According to LDA, Hg at the In position (HgIn) in D019 Ti₃In (P6₃/mmc) (1 in every 6 substituted) (remark: doubtful: the average over energy may be far from the value at the Fermi level itself, and can even change the other way) has a density of states within about 0.4 eV of the Fermi energy of 1.345 states/eV per atom.
At the r2SCAN level, the (100) surface of Y₃CBi (P4/mbm) (3.4 Å thick layer) shows a mean nearest-neighbour distance of 2.473 angstrom, an extent of the slab's atomic coordinates along the surface normal of 2.429 angstrom and a smallest interatomic separation of 2.241 angstrom.
At the HSE06 level, intermetallic V₃PdCu (I4mm) shows a calculated VBM–CBM gap of 0.00 eV.
According to r2SCAN, Pt at the Ni position (PtNi) (site 1 of 3) in intermetallic Co₄Ni₃Cu₃ (P3m1) (doped with 8.33% platinum) has a density of states within about 0.4 eV of the Fermi energy of 0.798 states/eV per atom, a spin polarisation near the Fermi level of -63.30 %, a net spin magnetisation per cell of 36.1 Bohr magnetons and a largest local magnetic moment (spin contribution) of 1.978 Bohr magnetons.
According to PBEsol, the (010) surface of cerium cobalt carbide CeCoC₂ (Cc) (13.0 Å thick layer) has a work function of 3.12 eV.
At the DD-PBE0 level, N at the O position (NO) (next to 2 Ca and 3 In) in calcium indium oxide CaIn₂O₄ (Cmcm) (1 in every 16 substituted) shows a calculated largest eigenvalue gap in the neighborhood of the Fermi level of 2.584 eV, a calculated HOMO-LUMO gap of 2.584 eV, a net spin magnetisation per cell of 1 Bohr magnetons and a largest local magnetic moment (spin contribution) of 0.707 Bohr magnetons. When undoped CaIn2O4 (orthorhombic, Pnma) is measured, the band gap is 3.88 eV (powder, diffuse reflectance).
At the r2SCAN+SOC level, the (010) surface of Sr2Pt2InSn3 (Cm) (11.1 Å film) shows a work function of 3.86 eV.
According to LDA, the (110) surface of intermetallic Y₅IrZn₄ (P4/mmm) (4.9 Å thick layer) has a density of states within about 0.2 eV of the Fermi energy of 1.030 states/eV per atom.
At the r2SCAN level, the (10-10) surface of NaLaSe2 (R-3m) (12.5 Å film) shows a specific surface energy of 0.86 J/m^2.
According to MACE-MPA-0 (machine-learned potential), the chromium tin sulfide Cr₄SnS₈ (F4̄3m) has a V/N of 20.0 Å³ per atom.
At the PET-OMAD-S (machine-learned potential) level, a neutral vacant Pt site (VPt) in intermetallic ScHfPtPd (F4̄3m) (supercell size: 32 atoms, reference: pure elements) shows an E_f of 2.99 eV.
At the r2SCAN level, the (001) surface of intermetallic HfAg (P4/nmm) (13.1 Å thick layer) shows a density of states within about 0.2 eV of the Fermi energy of 0.845 states/eV per atom.
At the r2SCAN+D3(BJ) level, Hg₂TeBr₃ (P2₁/c) shows a lattice constant a of 7.559 angstrom, a length of lattice vector b of 10.01 angstrom and a cell parameter along the c axis of 11.66 angstrom.
At the HSE06 level, In₂Al₅GaSb₂As₆ (Fmm2) shows an energy of mixing ΔE_mix (reference states: InAl₃SbAs₃ and InGa₃SbAs₃, both in space group Pmm2) of -2.507 meV atom⁻¹.
At the PBEsol level, the (100) surface of intermetallic TaIr₂Ga (I4/mmm) (6.0 Å thick layer) (remark: doubtful) shows a density of states within about 0.2 eV of the Fermi energy of 0.920 states/eV per atom.
According to HSE06, the (110) surface of Hf4CN (I41md) (5.3 Å film) has a work function of 3.47 eV.